PET-OMat-S (machine-learned potential) gives B2 cesium chloride (ε_biax = +1.5% in the (001) plane, all other strains zero) an E(ε) − E(0) of 1.931 meV per atom and a half-trace of the in-plane stress tensor (compression negative) of 0.535 GPa.

PBEsol gives a sheet of Nb2CS2 an electron work function of 5.6 eV.

Experimentally, S (Fddd) has a volume of 25.78 Å³/atom (diffraction). r²SCAN+rVV10 gives S in P3121 a mean atomic volume of 25 Å^3/atom.

PBE predicts that zinc-blende AlP in F-43m (-0.8% biaxial strain in the (001) plane) has a harmonic average of the effective mass of holes over crystal directions of 0.372 m0, an E(ε) − E(0) of 1.121 meV per atom and a half-trace of the in-plane stress tensor (compression negative) of -1.040 GPa.

revPBE gives a sheet of GeBi2Te4 (-0.5% uniaxial strain in its plane, at right angles to a shortest lattice vector) a calculated direct gap E_g,dir of 0.610 eV.

MACE-MPA-0 (machine-learned potential) predicts that HfPbSi2O8 in I-4m2 has a bulk modulus K of 182 GPa.

PBEsol gives Cu2ZnSnSe4 (CZTSe) in I-42m ((001) plane strained biaxially by +3%) an E(ε) − E(0) of 7.373 meV per atom and a half-trace of the in-plane stress tensor (compression negative) of 1.666 GPa.

PET-OMat-S (machine-learned potential) predicts that CdSnN2 (cadmium tin nitride) in P-4m2 (same cell size and shape as ZnSnN2) has an arithmetic mean of the Voigt and Reuss shear moduli of 34.43 GPa, an isotropic Young's modulus in the Voigt–Reuss–Hill (VRH) scheme of 98.10 GPa, a single-crystal elastic constant C11 of 295.1 GPa, a single-crystal elastic constant C12 of 162.9 GPa, a single-crystal elastic constant C13 of 205.4 GPa and a single-crystal elastic constant C33 of 224.3 GPa.

MACE-MPA-0 (machine-learned potential) gives Sr2TiFeO6 in Fm-3m an arithmetic mean of the Voigt and Reuss shear moduli of 66.29 GPa, an isotropic Young's modulus in the Voigt–Reuss–Hill (VRH) scheme of 169.8 GPa, a single-crystal elastic constant C11 of 197.9 GPa, a single-crystal elastic constant C12 of 94.52 GPa, a single-crystal elastic constant C44 of 78.28 GPa and a Poisson's ratio (Voigt–Reuss–Hill average) of 0.281.

PET-MAD-S 1.6 (machine-learned potential) predicts that BrPb2Sb in P3m1 (same cell size and shape as Pb2SbI) has a single-crystal elastic constant C44 of 1.91 GPa, a Poisson's ratio (Voigt–Reuss–Hill average) of 0.292, a longitudinal sound velocity v_l (polycrystalline) of 1.499 km s⁻¹, a transverse sound velocity v_t of the polycrystalline aggregate of 0.812 km s⁻¹ and an elastic-constant Debye temperature T_D of 78.13 K.

HSE06 predicts that AlAsInP in Pmm2 (-1% [100] uniaxial strain) has a calculated direct gap E_g,dir of 1.765 eV.

When VN (Fm-3m) at ambient pressure is measured, the volume is 8.77 Å³/atom (diffraction). vdW-DF-cx gives VN (vanadium nitride) in P4/nmm (2 GPa) a mean atomic volume of 9 Å^3/atom.

PBE0@PBE gives Ge3Si3N8 in P-6 (+3.6% biaxial strain in the (0001) plane) a calculated direct gap E_g,dir of 4.214 eV.

BLYP gives B2 CoTi a mean atomic volume of 14 Å^3/atom.

PBEsol predicts that InGaZnO4 (IGZO) in R3m (-1.5% [0001] uniaxial strain) (remark: doubtful) has a harmonic average of the effective mass of holes over crystal directions of 1.029 m0.

LDA predicts that In3Rh in P4_2/mnm has a mean atomic volume of 21 Å^3/atom.

MACE-MPA-0 (machine-learned potential) gives Co4MnNi3 in P-4m2 a bulk modulus K of 178 GPa.

PBEsol gives O6Pb2TiZr in P4/mmm (remark: doubtful) a conduction-band effective mass of 0.74 m0.

LDA gives Co2CuNi in I4/mmm (remark: doubtful: it includes the strain energy of another functional's geometry) a formation enthalpy of 0.1 eV per atom.

optB88-vdW gives Re2ScTaV2 in Imm2 an electronic density of states near the Fermi level (within about 0.2 eV) of 0.481 states/eV per atom.

SevenNet-0 (machine-learned potential) gives CaO6PbZr2 in P4/mmm (remark: without LO-TO splitting) a highest Γ-point phonon frequency of 779 cm-1.

PBE gives GaIn3O6 in R-3 a bulk modulus K of 123 GPa.

GW (G0W0@LDA) gives Na2O in Fm-3m (+0.8% biaxial strain in the (110) plane) a calculated direct gap E_g,dir of 3.981 eV.

PBEsol+D3 gives S3Se5Sn4 in Cm ((010) plane strained biaxially by -1.5%) a calculated direct gap E_g,dir of 0.513 eV.